{"formula": "InLaS3", "sg": "P3m1, trigonal", "xc": "HSE06@PBE", "computed band gap [eV]": 2.22}
{"formula": "GeBi3SbTe7", "sg": "P3m1", "xc": "DFT-PBE", "computed band gap [eV]": 0.38}
{"formula": "demicheleite-(Br) (bismuth sulfobromide)", "sg": "Pnma, orthorhombic", "xc": "DFT-HSE06", "computed band gap [eV]": 2.61, "expt.": "optical gap = 1.96 eV (optical absorption)"}
{"formula": "ScInNP", "sg": "P3m1, trigonal", "xc": "DFT-HSE06", "computed band gap [eV]": 1.52}
{"formula": "SnSSe", "sg": "P2/m, monoclinic", "case": "+2% uniaxial deformation along [001]", "xc": "PBE+D3", "computed band gap [eV]": 0.62, "expt.": "SnSSe (alloy, P-3m1): band gap = 1.59 eV (nanostructure, diffuse reflectance)"}
{"formula": "SnPtSe4", "sg": "P21/m", "xc": "DFT-HSE06", "remark": "doubtful: the step to a band edge, which was taken from another method's bands, may not hold here", "computed band gap [eV]": 0.30}
{"formula": "SbB2As3", "sg": "P-6m2", "xc": "optB88-vdW", "computed band gap [eV]": 0.00}
{"formula": "AuInP2O6", "sg": "C2, monoclinic", "case": "in the unit cell of InAgP2O6", "xc": "PBE+D3(BJ)", "computed band gap [eV]": 0.35}
{"formula": "SnGeSb4Te8", "case": "sheet, +1.6% uniaxial strain in its plane, at right angles to a shortest lattice vector", "xc": "DFT-PBE", "remark": "doubtful: the gap is so narrow that the bands may be crossed or inverted", "computed band gap [eV]": 0.10}
{"formula": "Sc2Sb2S3Te3", "sg": "Cm", "xc": "LAK", "computed band gap [eV]": 0.73}
{"formula": "half-Heusler yttrium palladium bismuthide", "xc": "DFT-r2SCAN", "computed band gap [eV]": 0.18, "expt.": "band gap = 0.1 eV (4.6 K, scanning tunnelling spectroscopy)"}
{"formula": "SnGeSi2O8", "sg": "Imm2, orthorhombic", "case": "+0.5% uniaxial deformation along [010]", "xc": "HSE06@PBE", "computed band gap [eV]": 4.62}
{"formula": "silver aluminate", "sg": "P63/mmc, hexagonal", "xc": "DFT-PBE", "computed band gap [eV]": 1.61, "expt.": "AgAlO2 (orthorhombic β, Pna21): band gap = 2.95 eV"}
{"formula": "Al2GaB3N6", "sg": "Amm2, orthorhombic", "xc": "HSE06@PBE", "computed band gap [eV]": 4.56}
{"formula": "zinc metasilicate", "sg": "Ibam, orthorhombic", "case": "+1.5% uniaxial deformation along [100]", "xc": "HSE06@PBE", "computed band gap [eV]": 5.44}
{"formula": "ZnMgO2", "sg": "Pmc21, orthorhombic", "case": "+3% uniaxial deformation along [100]", "xc": "r2SCAN+D3(BJ)-ATM", "computed band gap [eV]": 2.63, "expt.": "Mg0.5Zn0.5O (alloy): band gap = 4.5 eV (film, metastable solid solution)"}
{"formula": "Te2SO9", "sg": "Cmmm, orthorhombic", "case": "under an applied pressure of 16 GPa", "xc": "DFT-r2SCAN", "computed band gap [eV]": 0.00}
{"formula": "GaIn2Sc2N5", "sg": "R3m, rhombohedral", "xc": "DFT-HSE06", "computed band gap [eV]": 2.15}
{"formula": "In2Ga3AlN6", "sg": "Cm", "case": "+3% biaxial strain in the (001) plane", "xc": "DFT-PBEsol", "computed band gap [eV]": 0.95}
{"formula": "PdAu2Sn", "sg": "P3m1", "case": "at 8 GPa", "xc": "DFT (LDA)", "computed band gap [eV]": 0.00}
{"formula": "Sn3S5Se", "sg": "P3m1", "case": "+1.5% biaxial strain in the (0001) plane", "xc": "PBE0@PBE", "computed band gap [eV]": 2.29}
{"formula": "B8 barium oxide", "xc": "B3PW91", "computed band gap [eV]": 3.95, "expt.": "BaO (rocksalt, Fm-3m): band gap = 4.0 eV"}
{"formula": "B2NSb", "sg": "P-6m2, hexagonal", "xc": "vdW-DF-C09", "computed band gap [eV]": 0.00}
{"formula": "Mo2WSi6", "sg": "C222, orthorhombic", "xc": "DFT-HSE06", "computed band gap [eV]": 0.41}
{"formula": "ZnHgTe2", "sg": "R3m, rhombohedral", "case": "-1.2% isotropic strain within the (0001) plane", "xc": "DFT-PBEsol", "computed band gap [eV]": 0.00}
{"formula": "ZB gallium arsenide", "xc": "GW (G0W0 from PBE)", "computed band gap [eV]": 1.35, "expt.": "band gap = 1.42 eV (300 K, bulk)"}
{"formula": "AlScP2", "sg": "P3m1, trigonal", "xc": "DFT-PBE", "computed band gap [eV]": 1.65}
{"formula": "SnGeS2", "case": "atomically thin sheet, ε_yy = +1.5%, other strain components zero, y in-plane and ⊥ shortest lattice vector", "xc": "HSE06@PBE", "computed band gap [eV]": 1.52}
{"formula": "Mg2GeSiO6", "sg": "R3, rhombohedral", "xc": "PBE0@PBE", "computed band gap [eV]": 7.47}
{"formula": "MnCdTe2", "sg": "R3m, rhombohedral", "xc": "DFT-r2SCAN", "remark": "not the ground state", "computed band gap [eV]": 1.00, "expt.": "MnCdTe2 (alloy, F-43m): band gap = 2.1 eV (293 K, optical absorption edge)"}
{"formula": "MgI2", "case": "sheet", "xc": "DFT-PBEsol", "computed band gap [eV]": 3.60}
{"formula": "Al3AgNa2O6", "sg": "C2/c, monoclinic", "xc": "r2SCANh", "computed band gap [eV]": 3.63}